Computed values

BrClIr2S2 (Pmm2, #25)
functional: HSE06
calculated least direct gap: 1.17 eV
calculated band gap with spin-orbit coupling: 1.26 eV
calculated least direct gap with spin-orbit coupling: 1.33 eV

RbK2PaF8 (I-4m2)
functional: r²SCAN
volume: 18.0 Å³ per atom

RbU(BO3)2 (R-3)
functional: r2SCAN+U shifted to the HSE06 gap
refractive index at long wavelengths: 1.75
electronic permittivity: 3.07
refractive index at 589 nm: 1.78
birefringence at long wavelengths: 0.131
birefringence at 589 nm: 0.144
Abbe number: 34

Ba3CaO9Pt2 (C2/c, #15)
functional: r²SCAN
plasma frequency: 0.70 eV
rms Fermi velocity: 0.84 ×10⁵ m/s
resistivity times mean free path: 93.3 ×10⁻¹⁶ Ω m²
lowest plasma frequency: 0.47 eV
highest plasma frequency: 1.01 eV
resistivity times mean free path along best axis: 49.4 ×10⁻¹⁶ Ω m²

C8H6Br2HgN4 (P2_1/c, #14)
functional: r2SCAN+rVV10
bulk modulus: 14 GPa

XA-type CoFe2Si
functional: r²SCAN
magnetisation: 1.42 T
spin polarisation at Fermi level: -15 %
experimental value: saturation moment per atom = 1.3 μB (polycrystal, 1.8 K, SQUID magnetometry)

La3AuO6 (P2/m)
functional: r²SCAN
electrons per atom (filled shells, O 2p): 4.8
band centre from the valence band top (filled shells, O 2p): -1.83 eV

Ca5MnP4 (Cm)
functional: r2SCAN shifted to the HSE06 gap
calculated onset above band gap: 0.16 eV
onset of direct absorption at 10 per μm: 2.56 eV
direct absorption at 589 nm: 0.47 per μm
efficiency of an ideal solar cell 0.5 μm thick by direct absorption: 17.4 %